First-principles data

## zincblende mercury(II) selenide
PBE0 results
computed energy band gap: 0.7 eV
experiment: band gap = 0.0 eV (zero-gap material)

## Al2N7Sc2Y3 [No. 160]
DFT-PBE results
computed energy band gap: 0.2 eV

## pyrochlore ytterbium dititanate
HSEsol results
remark: 4f levels left out
computed energy band gap: 4.2 eV

## AlInO3 [No. 161], (10-10) biaxial strain, ε = +1%
GW (G0W0 from PBEsol) results
computed energy band gap: 3.8 eV

## AlGa5Sb6 [No. 8], shear strain of +1.8% between the [010] and [100] directions
DFT-PBEsol results
remark: doubtful: the gap is so narrow that the bands may be crossed or inverted
computed energy band gap: 0.1 eV

## CuGaI4 [No. 82], (001) in-plane biaxial strain of +2.25%, no out-of-plane cell relaxation
DFT (LDA) results
computed energy band gap: 1.7 eV

## perovskite BiO3Sr
WC results
computed energy band gap: 0.5 eV

## YSc2In2N5 [R-3m]
DFT-PBE results
computed energy band gap: 1.3 eV

## cobaltous oxide [No. 119], shear strain of +3.6% between the [110] and [001] directions
PBEsol+U results
computed energy band gap: 0.5 eV

## orthorhombic tridymite (silicon(IV) oxide) [No. 20], (001) biaxial strain, ε = +1.5%
DFT-PBE results
computed energy band gap: 5.6 eV
experiment: unstrained SiO2 (amorphous, fused silica): band gap = 9.0 eV (298 K)

## hexagonal molybdenum(IV) telluride, (0001) biaxial strain, ε = -2%
HSE06@PBE results
computed energy band gap: 1.1 eV
experiment: unstrained MoTe2 (2H, P63/mmc): band gap = 0.88 eV (300 K, infrared measurement at ambient conditions)

## HfSe6SnZr, nanosheet
r2SCAN+rVV10 results
computed energy band gap: 0.4 eV

## AlAs2In5P4 [No. 156], (0001) in-plane biaxial strain of -3%, no out-of-plane cell relaxation
HSE06@PBE results
computed energy band gap: 1.3 eV

## NiPPd [No. 189]
LAK results
computed energy band gap: 0.0 eV

## ordered In1.5Ga0.5O3 [No. 146], -2.4% uniaxial strain parallel to [0001]
vdW-DF-cx results
computed energy band gap: 1.1 eV

## I2Li4O [No. 139]
HSE06@PBE results
computed energy band gap: 5.4 eV